Ba2CdC3N6 (C2/m) | LDA (remark: doubtful: it includes the strain energy of another functional's geometry) | formation energy per atom -0.61 eV per atom
VZrS3Te (P3m1) | r2SCAN+D3(BJ) | formation energy per atom -1.32 eV per atom
zirconium lithium silicide (ZrLiSi) (P-6m2) | PET-OMAD-S (machine-learned potential) | formation energy per atom -0.49 eV per atom
zinc blende gallium(III) nitride | r2SCAN+D3(BJ) (remark: doubtful: it includes the strain energy of another functional's geometry) | formation energy per atom -0.65 eV per atom; vs measured: GaN (P63mc): formation enthalpy -160 kJ/mol (298 K, thermochemical tables)
intermetallic BaAl2AuZn (I4mm) | vdW-DF-cx (remark: doubtful: it includes the strain energy of another functional's geometry) | formation energy per atom -0.44 eV per atom
Sn3MgSe2Te2 (R3m) | r²SCAN | formation energy per atom -0.52 eV per atom
potassium silver antimonide (K2AgSb) (Cmcm) | LDA (remark: doubtful: it includes the strain energy of another functional's geometry) | formation energy per atom -0.38 eV per atom
Ca2Zr3O8 (C2/m) | r2SCAN+D3(BJ)-ATM (remark: doubtful: it includes the strain energy of another functional's geometry) | formation energy per atom -3.60 eV per atom
Cs2Fe4Se3S (Amm2) | optB86b-vdW (remark: doubtful: it includes the strain energy of another functional's geometry) | formation energy per atom -0.59 eV per atom
indium monoselenide (Pnnm) | LDA (remark: doubtful: it includes the strain energy of another functional's geometry) | formation energy per atom -0.45 eV per atom; vs measured: InSe (phase not stated): formation enthalpy -118 kJ/mol (powder, 298.15 K, uncertainty 13 kJ/mol, auxiliary data not documented, oxygen combustion calorimetry)
In2SbBi (I-42d) | PBEsol | formation energy per atom -0.01 eV per atom
manganese tin fluoride (MnSnF6) (Fm-3m) | TPSS (remark: not the ground state) | formation energy per atom -2.49 eV per atom